Computed values

- SrInGa2Pb in I-4m2: r2SCAN meta-GGA heat of formation -0.34 eV atom⁻¹
- Ca2(O2)F2 in P-3m1, no. 164: PBE0 PBE0 band gap 6.28 eV
- Cs3Ca2Br7 in I4/mmm, no. 139: r2SCAN+rVV10 cell volume per atom 38.5 Å³ per atom
- GeNb2O6 in Cc, no. 9: HSE06 hybrid DFT calculated smallest direct gap 2.74 eV
- Pa3Ir in Cmcm, no. 63: r2SCAN meta-GGA calculated bandgap energy 0.00 eV
- La(HCO2)3 in R3m, no. 160: HSE06 hybrid DFT calculated bandgap energy 6.08 eV
- Hf2N in P-3m1, no. 164: r2SCAN meta-GGA net spin moment 0.00 μB per atom
- NaMgBi in P6_3mc, no. 186: HSE06 hybrid DFT calculated bandgap energy 0.44 eV
- Os2AlSi2 in P-3m1, no. 164: r2SCAN+rVV10 crystal density 10.60 g/cm3, energy of cohesion 6.29 eV atom⁻¹, N(EF) 0.57 per eV per atom
- RhTe6Cl3 in R-3c, no. 167: r2SCAN+rVV10 heat of formation -0.49 eV atom⁻¹
- Zr2ZnN in Cmcm, no. 63: anisotropic Eliashberg theory in PBEsol critical temperature within the anisotropic Migdal–Eliashberg formalism 4.2 K
- BeH2 in I-42d, temperature: 300: Boltzmann equation in r2SCAN lattice thermal conductivity (κxx + κyy + κzz)/3 at room temperature in r2SCAN 22.5 W/(m K), minimum over directions of the lattice thermal conductivity κl at room temperature from r2SCAN Boltzmann transport 20.72 W/(m K), κL,max/κL,min at room temperature (r2SCAN, BTE) 1.13, mean phonon Γ/ω at room temperature (r2SCAN BTE) 3.1 %, relative coherence contribution to the lattice thermal conductivity at room temperature (BTE, r2SCAN) 2 %
- KSbS2 in C2/c, no. 15: an optimally tuned hybrid with spin-orbit coupling calculated bandgap energy 2.58 eV [lab value: band gap = 1.67 eV (polycrystal, 300 K, database entry flagged as not calculated)]
- MgAuGa4 in I4/mcm, no. 140, wavelength: 633, thickness: 10: DFT (PBEsol) minimum plasma energy over polarizations 4.06 eV, reflectance (633 nm) 75 %, LSPR quality factor −ε′/ε″ (λ = 633 nm) 0.53, perceptual lightness L* 89, CIELAB a* 0.00, CIELAB b* 0.00
- pyrite FeS2 in Pa-3: DFT (PBEsol) cell volume per atom 12.6 Å³ per atom [lab value: volume = 13.25 Å³/atom (diffraction)]
- Rb2MgSnCl6 in P21: r2SCAN+rVV10 crystal density 3.09 g/cm3, energy above the lowest-energy combination of other phases 41 meV atom⁻¹, energy of cohesion 3.44 eV atom⁻¹